Calculated properties

1. ZnBeSi2N4 [I-4, no. 82]: HSE06+D3 formation energy from the elements -1.1 eV per atom
2. KZnP [P63/mmc, no. 194]: r2SCAN net magnetization 0.0 μB per atom
3. CeAsS [Pnma, no. 62]: r2SCAN+rVV10 (remark: the magnetic order is undecided) max. atomic moment 0.91 μB, saturation magnetisation μ_0M_s 0.16 T, spin polarization ratio at the Fermi energy (absolute value) 81 %
4. Hg2Mo2TeO9 [P21/c, no. 14]: r2SCAN+rVV10 formation energy from the elements -1.5 eV per atom
5. La2Te2S [Cmc21]: r2SCAN+rVV10 ρ 5.66 g cm⁻³, energy relative to the most stable decomposition products 41 meV/atom, cohesive energy per atom 5.38 eV per atom
6. MgFeGe [P4/nmm]: r2SCAN mean atomic volume 16 Å³ per atom
7. KAu31S16 [R-3m]: B3LYP mean atomic volume 27 Å³ per atom
8. ScAu2Al [Fm-3m, no. 225]: r2SCAN+rVV10 mean atomic volume 17 Å³ per atom
9. Zr5Sn3 [P63/mcm, no. 193]: r2SCAN+rVV10 formation energy from the elements -0.7 eV per atom [experiment: formation enthalpy -569.6 kJ/mol (direct synthesis calorimetry)]
10. GdHfRh2 [Fm-3m, no. 225]: r2SCAN, from the Fermi surface mean plasma energy ħω_p 5.98 eV
11. BeAl2SiN4 [Pc, no. 7]: HSE06 computed direct gap Eg^dir 6.53 eV
12. VMo7 [P4/mmm, no. 123]: r2SCAN net magnetization 0.0 μB per atom